First-principles data

PBE predicts that trinickel phosphide [Pm-3m, #221] has a density of 8.03 g/cm³, an energy above competing phases of 198 meV/atom, a cohesive energy of 4.69 eV/atom and a states at Fermi level of 1.09 per eV per atom. In the lab, Ni3P (I-4) shows a density of 7.66 g/cm³ (X-ray). r2SCAN predicts that LiZnAlF6 [P-31c, #163] has a volume of 10.0 Å³/atom. Our DFT code (PBE-D3) gives Zn ZIF with 2-H linkers containing Cl at the 4,5-positions a stiffness under even strain of 7.32 GPa, a static permittivity of 2.37 and a largest sphere that fits of 8.25 Å. HSE06 momentum matrix elements and transition energies predicts that the calcium–oxygen complex in AlN has a radiative electron capture coefficient of 3.43 10⁻¹³ cm³/s. r2SCAN gives SiC: 4H-SiC with 2 C added and 1 Si removed, structure bf0540 an energy from the start of -1.05 eV. G0W0@r²SCAN gives ZnAl2Se4 [Fd-3m] (atoms: as cut) a calculated band gap by G0W0 of 3.04 eV. In experiments on ZnAl2Se4 (I-4), the band gap is 3.52 eV (13 K, optical energy gap). HSE (25% exact exchange in Si, 33% in Ge) defect energies with mass action gives Ge:Ga (N_Ga = 10^20.22 cm⁻³, T_growth = 900 °C) (remark: an upper limit) a log10 of the compensating charge per cm³ of 12. VASP (PBEsol, Makov-Payne) predicts that O in Al43Ga3In2N48 has a (+/−) depth of -0.406 eV and an optical ionisation energy of 1.04 eV. r²SCAN+rVV10 predicts that Rh7Si6Te8 [P2_1/c, #14] has a formation energy of -0.55 eV/atom. r2SCAN predicts that BaLaAl4H [P3m1, #156] has a density of 3.79 g/cm³, a cohesive energy of 3.66 eV/atom and a states at Fermi level of 0.327 per eV per atom. PBE with harmonic transition-state theory and trapping gives H in Rh with 1000 ppm Ir at 150 °C a log10 of the apparent D in m²/s of -12.08. r2SCAN gives CaLaPd6 [P4/mmm, #123] a magnetic moment of 0.00 μB/atom. r2SCAN predicts that the (01-12) surface of Th3CN2 [P-3m1] has a surface energy of 1.08 J/m2. Our DFT code (r²SCAN) predicts that TiC/HfO2 (2.5 nm)/SiO2 (0.7 nm) gate stack with 3 vacancies in the oxygen plane, 4 vacancies in the contact plane and 3 N plus 1 O in the second plane has a threshold voltage of -0.393 V, a log10 of the gate leakage of -3.56 A/cm² and an effective work function of 3.82 eV. Our DFT code (PBEsol) predicts that HfO2: monoclinic HfO2 with 1 N and 1 Si added, and 1 O removed, in charge state +2, structure b37e6f has an energy from the start of 0.34 eV. r2SCAN predicts that LaAsS [Pnma] has a magnetic moment of 0.00 μB/atom. Our DFT code (r²SCAN) gives GeO2 grown in a hydrogen ambient (10^0 bar, 1300 °C, anion share 1) with Ga at a doping level of 10^18 cm⁻³ and given a post-growth anneal at 1300 °C (remark: hydrogen from H2 or its compound with the anion, whichever gives it the lower chemical potential; an upper limit) a log10 of the compensating charge per cm³ of 12. r²SCAN+rVV10 predicts that a (101)-oriented surface of CsLaBe4N4 [P4/mcc, #124] has a surface energy of 0.80 J/m2. r²SCAN+rVV10 gives a (001)-oriented surface of KCoO2 [P4/nmm, #129] a surface energy of 0.33 J/m2. r2SCAN predicts that Pb4OF6 [P4_2/nmc, #137] has a magnetic moment of 0.00 μB/atom. r²SCAN+rVV10 gives WO3 [Pnma] a calculated band gap of 1.69 eV. Experiment gives WO3 (P21/c) a band gap of 2.6 eV (bulk). r2SCAN gives ScGaO3 [P6_3cm, #185] a formation energy of -2.97 eV/atom. r2SCAN gives Li2ZnAl2O5 [C2/m, #12] a formation energy of -2.66 eV/atom. PBE gives MgPt2 [I4/mcm, #140] a density of 14.20 g/cm³, an energy above competing phases of 428 meV/atom, a cohesive energy of 4.44 eV/atom and a states at Fermi level of 0.46 per eV per atom.